Computed values

1. Tl2AgAsCl6 (I4/m): r2SCAN+rVV10 volume 26.0 Å³ per atom
2. K2PuO3 (#12): r2SCAN+U volume 17.3 Å³ per atom
3. BiGaO3 (#26): DFT (r2SCAN) volume 12.9 Å³ per atom
4. Mg2HfPt3 (#164): DFT (r2SCAN) volume 16.6 Å³ per atom
5. Rb2Y2SnO6 (#12): DFT (r2SCAN) volume 17.7 Å³ per atom
6. Y5Ge2B8 (P4/mbm): DFT (r2SCAN) volume 14.3 Å³ per atom
7. Ta2FePd (#123): DFT (r2SCAN) volume 15.3 Å³ per atom
8. C6H11NO3S (#5): r2SCAN+rVV10 volume 9.2 Å³ per atom [observed: volume 9.61 Å³/atom (98 K, diffraction)]
9. Ba3Sr4Ag4 (#71): DFT (r2SCAN) volume 39.5 Å³ per atom
10. C10H6O2S2 (#14): r2SCAN+rVV10 volume 11.1 Å³ per atom [observed: volume 11.78 Å³/atom (173 K, diffraction)]
11. C18H20N2O6S2 (C2): r2SCAN+rVV10 volume 9.4 Å³ per atom [observed: volume 10.24 Å³/atom (293 K, diffraction)]
12. Rb3Nd2PmS6 (#12): r2SCAN+rVV10 volume 28.9 Å³ per atom
13. CsRb2Bi2Cl9 (#164): r2SCAN+rVV10 volume 32.2 Å³ per atom
14. TmMo2O7F (#13): DFT (r2SCAN) volume 14.1 Å³ per atom
15. RaSeCl (Immm): r2SCAN+rVV10 volume 36.1 Å³ per atom
16. Hf2Co4P3 (#189): DFT (r2SCAN) volume 12.5 Å³ per atom [observed: volume 12.67 Å³/atom (diffraction)]
17. Tl2TcI2Cl4 (#12): r2SCAN+rVV10 volume 29.8 Å³ per atom
18. CsCdGaF6 (Imma): DFT (r2SCAN) volume 16.8 Å³ per atom
19. Mg(ClO3)2·6H2O (#14): r2SCAN+rVV10 volume 9.9 Å³ per atom
20. LaCuSn (#194): DFT (r2SCAN) volume 25.2 Å³ per atom
21. C13H9CdNO4 (#15): r2SCAN+rVV10 volume 10.8 Å³ per atom
22. VCoGe (#216): DFT (r2SCAN) volume 13.6 Å³ per atom
23. Hg(AsF6)F (P21/c): r2SCAN+rVV10 volume 14.0 Å³ per atom [observed: volume 14.90 Å³/atom (150 K, diffraction)]
24. PrNHCl (#186): DFT (r2SCAN) volume 18.1 Å³ per atom